First-principles data

TiNbN2 in P-6m2, No. 187
functional: PBE
density of states within about 0.2 eV of the Fermi energy: 0.489 states/eV per atom
average Fermi velocity: 3.478 10⁵ m/s

face-centered cubic gold
functional: PBEsol
bulk modulus: 177 GPa
experiment: bulk modulus 169 GPa (298 K)

ε-FeSi in P213, +1% biaxial strain in the (111) plane, other dimensions held
functional: PBE
strain energy: 3.445 meV/atom
average in-plane stress (tensile positive): 5.027 GPa

Ga3Co in P4_2/mnm, No. 136
functional: PBE
V/N: 16.0 A^3/atom
experiment: volume 15.64 Å³/atom (diffraction)